Computed values

We ran Boltzmann equation in r²SCAN on V5Se2S6 in C2/m and found that its proportion of κ_L due to wave-like phonon tunnelling at 300 K (Boltzmann equation, r2SCAN) is 2.00 % and its r2SCAN Boltzmann-equation mean phonon linewidth relative to frequency at 300 K is 0.90 %.
We ran r²SCAN+rVV10 on Nd2(XeF2)5(AsF6)6 in #12 and found that its average volume per atom is 16.4 Å3/atom.
When Se6S2 in Fddd is calculated with DFT (r2SCAN), the average volume per atom is 32.2 Å3/atom.
We ran AMSET without the carriers' screening of phonons (r²SCAN's bands fitted to HSE06's, with spin-orbit coupling) on InSbSe in #62 (temperature: 600, bands: hse06, carriers: electrons, doping: 19) and found that its S (AMSET, n_e = 10¹⁹ cm⁻³, T = 600 K) is -293 μV K⁻¹, its peak n-type thermoelectric power factor S²σ at 600 K along the most favorable axis, from AMSET is 28.6 μW/(cm K²) and its AMSET n-type PF_best/PF_worst at 600 K and the optimal doping for the best axis is 3.3.
We ran DFT-PBEsol on TiV11Ga3Si(120) in #8 and found that its specific surface energy is 2.48 J/m².
We ran DFT (r2SCAN) on Ba4Re6O19 in I23 and found that its mean linear thermal expansion coefficient at 300 K within the full quasi-harmonic approximation (r2SCAN) is 5.3 10⁻⁶/K, its proportion of the positive part of the thermal expansion coefficient α at 300 K cancelled by phonons with Grüneisen parameter γ < 0, from the r2SCAN functional is 1 % and its estimated high-temperature product of volumetric thermal expansion coefficient and isothermal bulk modulus (r2SCAN) is 2.67 MPa/K.
We ran DFT (r2SCAN) on SrAl3 in #166 and found that its average volume per atom is 21.9 Å3/atom.
When ZrV3O8 in #7 (temperature: 300) is calculated with Boltzmann equation in r²SCAN+U (remark: without scattering by spins), the average lattice thermal conductivity at 300 K (r2SCAN+U) is 5.39 W/mK, the lowest directional κ_L at 300 K (r2SCAN+U, phonon BTE) is 4.13 W/mK and the lattice thermal conductivity anisotropy κ_max/κ_min at 300 K (r2SCAN+U, BTE) is 1.46.
We ran DFT (r2SCAN) on Cr4C3N(001) in #25 (ISPIN = 1) and found that its specific surface energy is 3.21 J/m².
We ran DFT (r2SCAN) on Ba12Hf6Zr5TiO36 in C2/m and found that its static dielectric constant κ is 62.3.
We ran DFT (r2SCAN) on Ba2AgF8(001) in #71 (remark: perhaps lowered by a distortion) and found that its specific surface energy is 0.40 J/m².
When LaPd3Se4 in Pm-3n is calculated with r²SCAN, harmonic, the r2SCAN frequency of the lowest optical mode at Γ (negative values denote imaginary frequencies) is 18 cm⁻¹, the r2SCAN frequency of the highest-lying Γ phonon before the LO-TO correction is 231 cm⁻¹, the r2SCAN frequency of the softest cell-doubling mode (imaginary shown as negative) is 33 cm⁻¹, the softest unstable phonon frequency calculated with the r2SCAN functional (negative, or 0 if there is none) is 0 cm⁻¹, the maximum phonon frequency (r2SCAN) is 231 cm⁻¹ and the first moment of the normalized r2SCAN phonon density of states is 138 cm⁻¹.
When KAu11Ga20 in P4mm is calculated with r²SCAN+rVV10, the average volume per atom is 19.0 Å3/atom.
When ordered ZnSnSb1.5P0.5 in #5 is calculated with r²SCAN+rVV10, the calculated energy gap is 0.31 eV.
We ran DFT (r2SCAN) on BiScS3 in Pnma (gap: own, wavelength: 589, thickness: 500) and found that its calculated energy of the absorption threshold above the fundamental gap is 0.38 eV, its calculated Kane parameter E_p for the transition across the lowest direct bandgap is 0.00 eV, its real refractive index (589 nm) is 3.34 and its Δn(589 nm) is 0.055.
When GaAlSb2 in R3m is calculated with phonons at Γ and the response to a field (r²SCAN+rVV10), the static relative permittivity supplied to AMSET is 13.7 and the effective polar-mode energy E_po is 32 meV.
When tetragonal garnet CaGeO3 is calculated with DFT (r2SCAN), the formation enthalpy is -2.54 eV atom⁻¹. As measured, CaGeO3 (P-1) has a formation enthalpy of -1280 kJ/mol (298 K, thermochemical tables).
When ordered Ga0.5Al0.5Te in #186 is calculated with DD-r²SCANH with spin-orbit coupling, the minimum direct energy gap less the fundamental gap with the dielectric-dependent hybrid DD-r²SCANH is 0.68 eV.
When BaBe8As2P4 in #71 (temperature: 300) is calculated with r²SCAN+rVV10, the four-phonon (4ph) share of scattering among the phonons responsible for heat transport at 300 K from the Peierls–Boltzmann equation in r2SCAN is 7.5 % and the phonon mean-free-path at a normalised accumulated thermal conductivity of 0.5 at 300 K (Peierls–Boltzmann equation, r²SCAN) is 14.8 nm.
When Pd3PtZn4 in #139 is calculated with DFT (r2SCAN), the hyperbolic bandwidth is 0.00 eV, the C*_ab is 7, the lightness in CIE L*a*b* colour space is 80, the a* (redness/greenness) is 0.00, the CIELAB yellow-blue coordinate b* is 7 and the minimum ħω_p over polarizations is 6.08 eV.
We ran Boltzmann equation in r²SCAN on MgBe25Te26 in #143 (temperature: 300) and found that its r2SCAN Boltzmann-equation mean phonon linewidth relative to frequency at 300 K is 0.30 %.
We ran a learned potential, on a structure that the potential relaxed and DFT didn't on ordered Zn2SbI0.5Br0.5 in #121 and found that its mean atomic volume of the structure optimised with a machine-learned potential and not with DFT is 28.97 Å3/atom, its ΔE_f with both energy and relaxation from an ML potential instead of DFT is -0.340 eV atom⁻¹ and its ML-potential decomposition energy (negative if stable, structure relaxed by the potential and not by DFT) is 55 meV atom⁻¹.
When InGa6N7 in #119 is calculated with hybrid DFT (HSE06), the calculated minimum direct energy gap is 2.33 eV, the density ρ is 6.29 g cm⁻³ and the energy above the convex hull of competing phases is 44 meV atom⁻¹.
When ScTaO4 in #109 is calculated with DFT (r2SCAN), the modulus of elasticity in shear is 100 GPa and the Young's modulus (Y) is 259 GPa.